When MgCd₂PAs (space group P3m1) is calculated with MACE-MPA-0 (machine-learned potential), the lowest optical phonon at the zone centre (negative if imaginary) is 67.11 cm⁻¹. We ran PET-MAD-S 1.6+D3(BJ) (machine-learned potential) on CuAlCl₂Br₂ (space group Cm) and found that its lowest optical phonon at the zone centre (negative if imaginary) is 39.11 cm⁻¹. We ran DFT (PBEsol) on α-Ge₃N₄ (-0.8% isotropic strain within the (0001) plane) and found that its lowest optical phonon at the zone centre (negative if imaginary) is 110.4 cm⁻¹, its mean electronic relative permittivity is 5.154, its long-wavelength refractive index (mean over directions) is 2.270 and its birefringence (extraordinary less ordinary index) is 0.006. Experimentally, unstrained Ge3N4 (Fd-3m) has a refractive index of 2.4 (Brillouin scattering combined with laser ultrasonics). We ran optB88-vdW on orthorhombic CaCl2 (space group Pnnm) and found that its lowest optical phonon at the zone centre (negative if imaginary) is 64.79 cm⁻¹.